{"formula": "β-Si3N4", "sg": "P63/m", "case": "(0001) surface, 4.4 Å film", "xc": "GGA-PBEsol", "ionization potential (IP) [eV]": 5.9}
{"formula": "Cd2 S3 Te1 Zn2(11-20)", "sg": "P3m1, trigonal", "case": "8.1 Å film", "xc": "PBEsol+D3", "ionization potential (IP) [eV]": 5.5}
{"formula": "Br1 Mg2 P1(11-20)", "sg": "R3m, rhombohedral", "case": "8.5 Å film", "xc": "HSE06@PBE", "ionization potential (IP) [eV]": 5.7}
{"formula": "wurtzite InAs", "sg": "P63mc", "case": "(10-10) surface, 3.7 Å film", "xc": "r²SCAN", "ionization potential (IP) [eV]": 5.3, "experimental value": "InAs (F-43m): ionisation energy 5.42 eV"}
{"formula": "O6 Te1 Y2(10-11)", "sg": "R-3, rhombohedral", "case": "9.8 Å film", "xc": "GGA-PBE", "ionization potential (IP) [eV]": 5.9}
{"formula": "hexagonal GaTe", "sg": "P63/mmc", "case": "sheet, 1 layer", "xc": "DFT-LDA", "ionization potential (IP) [eV]": 5.4, "experimental value": "GaTe (C2/m): ionisation energy 4.95 eV"}
{"formula": "Ga1 In1 Se2", "sg": "Cm, monoclinic", "case": "free-standing 2D crystal, 2 layers", "xc": "PBE+D3(BJ)", "remark": "doubtful", "ionization potential (IP) [eV]": 5.5}
{"formula": "In1 N5 Sc2 Y2(110)", "sg": "I4/mmm, tetragonal", "case": "4.7 Å film", "xc": "DFT-LDA", "ionization potential (IP) [eV]": 3.7}
{"formula": "B1 F4 In1 Te1(110)", "sg": "F-43m, cubic", "case": "5.4 Å film", "xc": "GGA-PBE", "remark": "doubtful: the cells may differ in a second way, such as a distortion that only some of them made, so their differences needn't come from the stated change", "ionization potential (IP) [eV]": 7.9}
{"formula": "Hg2Zn3SeTe4", "sg": "Imm2", "case": "(010) surface, 4.3 Å film", "xc": "DFT-LDA", "ionization potential (IP) [eV]": 5.0}
{"formula": "hexagonal cadmium(II) selenide(11-20)", "case": "4.3 Å film", "xc": "PBEsol+D3(BJ)", "ionization potential (IP) [eV]": 5.9, "experimental value": "CdSe (P63mc): ionisation energy 6.65 eV"}
{"formula": "Al1 In1 Se2", "case": "free-standing 2D crystal", "xc": "HSE", "remark": "doubtful", "ionization potential (IP) [eV]": 6.6}
{"formula": "hexagonal yttrium(III) oxide(0001)", "sg": "P-3m1, trigonal", "case": "11.8 Å film", "xc": "HSE06@PBE", "ionization potential (IP) [eV]": 7.5}
{"formula": "3R-molybdenum(IV) sulfide", "case": "free-standing 2D crystal, 1 layer", "xc": "r2SCAN+rVV10", "ionization potential (IP) [eV]": 6.1, "experimental value": "MoS2 (2H monolayer, P63/mmc): ionisation energy 6.02 eV (monolayer, UPS)"}
{"formula": "Ga4 S1 Se1 Te2", "case": "free-standing 2D crystal", "xc": "GGA-PBEsol", "remark": "doubtful", "ionization potential (IP) [eV]": 5.5}
{"formula": "Ir1 Sb1 Te1(010)", "sg": "Pca2_1, orthorhombic", "case": "12.8 Å film", "xc": "HSE06@PBE", "ionization potential (IP) [eV]": 5.3}